Calculated properties

r2SCAN+U ΔSCF, scaled to measurement predicts that La2Al4O9 (Pbam) (remark: in a strongly distorted host) has an estimated lowest 4f→5d absorption energy of Ce³⁺ of 3.16 eV. r2SCAN+U ΔSCF, scaled to measurement predicts that cubic BaF2 (Fm-3m) has an estimated lowest 4f→5d absorption energy of Ce³⁺ of 4.22 eV. r2SCAN+U ΔSCF, scaled to measurement predicts that monoclinic LaPO$_{4}$ (P2$_{1}$/c, No. 14) has an estimated lowest 4f→5d absorption energy of Ce³⁺ of 4.51 eV. r2SCAN+U ΔSCF, scaled to measurement gives C1 La1 N2 O4 Si1 Y1 (#14) an estimated lowest 4f→5d absorption energy of Ce³⁺ of 3.53 eV. PBEsol ΔSCF, scaled to measurement gives K2TlGdI6 (C2) an estimated lowest 4f→5d absorption energy of Ce³⁺ of 3.40 eV. r2SCAN+U ΔSCF, scaled to measurement predicts that tetragonal SrHfO$_{3}$ (I4/mcm, No. 140) has an estimated lowest 4f→5d absorption energy of Ce³⁺ of 3.86 eV. PBEsol ΔSCF, scaled to measurement gives orthorhombic TlSrAsO$_{4}$ (P2$_{1}$2$_{1}$2$_{1}$, No. 19) an estimated lowest 4f→5d absorption energy of Ce³⁺ of 3.64 eV. r2SCAN+U ΔSCF, scaled to measurement gives tetragonal Rb$_{3}$YF$_{6}$ (I4/mmm, No. 139) an estimated lowest 4f→5d absorption energy of Ce³⁺ of 4.08 eV. r2SCAN+U ΔSCF, scaled to measurement predicts that tetragonal Ca$_{3}$Al$_{2}$O$_{6}$ (I4/mmm, No. 139) (site: Ca1) has an estimated lowest 4f→5d absorption energy of Ce³⁺ of 1.75 eV. r2SCAN+U ΔSCF, scaled to measurement gives La2Si3O9 (P-1) an estimated lowest 4f→5d absorption energy of Ce³⁺ of 3.55 eV. r2SCAN+U ΔSCF, scaled to measurement predicts that orthorhombic BaB$_{4}$O$_{7}$ (Pnma, No. 62) has an estimated lowest 4f→5d absorption energy of Ce³⁺ of 4.15 eV. PBEsol ΔSCF, scaled to measurement gives La3Al5O12 (Ia-3d) an estimated lowest 4f→5d absorption energy of Ce³⁺ of 2.30 eV.